Calculations on EuPd2Si2 (space group I4/mmm, #139) with r2SCANh yield an atomic volume of 17.9 A^3/atom.

Calculations on kagome Fe3Sn2 with r²SCAN yield an atomic volume of 16.4 A^3/atom.

With PET-OMATPES (a learned potential that was trained on r2SCAN), at its own relaxed structure and not DFT's, we obtain for D024 ZrPd3 (space group P63/mmc) an atomic volume of 16.0 A^3/atom. Experiment gives ZrPd3 (P63/mmc) a volume of 15.74 Å³/atom (diffraction).

With r²SCAN, we obtain for CdSiO3 (space group P2_1/c, #14) an atomic volume of 12.7 A^3/atom. Measurements on CdSiO3 (P21/c) find a volume of 12.62 Å³/atom (293 K, diffraction).

Calculations on chalcopyrite CuGaTe2 with HSEsol yield an atomic volume of 26.7 A^3/atom.

Calculations on KGaSnSe4 (space group I222, #23) with optB86b-vdW yield an atomic volume of 30.5 A^3/atom.

With PBE+D3, we obtain for pyrochlore La2Hf2O7 an atomic volume of 14.2 A^3/atom.

With optB88-vdW, we obtain for delta-TaN (space group Fm-3m) an atomic volume of 10.8 A^3/atom. Measurements on TaN (P6/mmm) find a volume of 11.31 Å³/atom (diffraction).